hexagonal ScAgSi in P-6m2 was studied in HSE06 hybrid DFT, where its theoretical band gap equals 0.0 eV.

Within B1WC, tetragonal CdHg2ZnTe4 in P-4m2 (biaxially strained by +1% in the (110) plane) is found to have a theoretical band gap of 0.6 eV.

Within DFT (PBEsol), cubic silver tetracyanoborate in P-43m ([001] axis strained uniaxially by -3%) is found to have a theoretical band gap of 4.1 eV.

Within HSE06 hybrid DFT, tetragonal Cd3S2Se in P-4m2 is found to have a theoretical band gap of 1.8 eV.

rhombohedral In4GaPSb4 in R3m was studied in optB86b-vdW, where its theoretical band gap equals 0.0 eV.

hexagonal Ta3W2N5 in P-6m2 was studied in OFR2, where its theoretical band gap equals 0.0 eV.

Within MN12-SX, tetragonal AgBiOSe in P4/nmm is found to have a theoretical band gap of 1.2 eV. Experiment gives it a band gap of 0.95 eV (powder, diffuse reflectance).

tetragonal In2GaP2Sb in I-4m2 (at 0.5 GPa) was studied in LAK, where its theoretical band gap equals 0.8 eV.

Within HSE06 hybrid DFT, trigonal CaTlO6Br in P312 is found to have a theoretical band gap of 2.4 eV.

Within EV93, hexagonal calcium oxide in P63/mmc is found to have a theoretical band gap of 3.8 eV. Experimentally, CaO (Fm-3m) has a band gap of 7.03 eV.

Within GW (G₀W₀@HSE06), monoclinic lanthanum tantalate in C2/c is found to have a theoretical band gap of 6.2 eV.

monoclinic HfTi4S10 in C2/m (biaxially strained by -1.6% in the (001) plane) was studied in GW (G₀W₀@r2SCAN) (remark: doubtful), where its theoretical band gap equals 0.8 eV.

Within GFN1-xTB (tight binding), 2H-tungsten diselenide ([11-20] axis strained uniaxially by -3%) is found to have a theoretical band gap of 1.2 eV. Experimentally, unstrained WSe2 (2H, P63/mmc) has a band gap of 1.2 eV (bulk, indirect).

monoclinic Cs2AlVTe4 in C2 was studied in HSE06 hybrid DFT, where its theoretical band gap equals 2.0 eV.

2H delafossite silver aluminate was studied in BEEF-vdW, where its theoretical band gap equals 1.5 eV. When AgAlO2 (Pna21) is measured, the band gap is 2.95 eV (powder).

tetragonal Tl2ZnSiTe4 in I-42m was studied in r2SCANh+SOC, where its theoretical band gap equals 0.9 eV.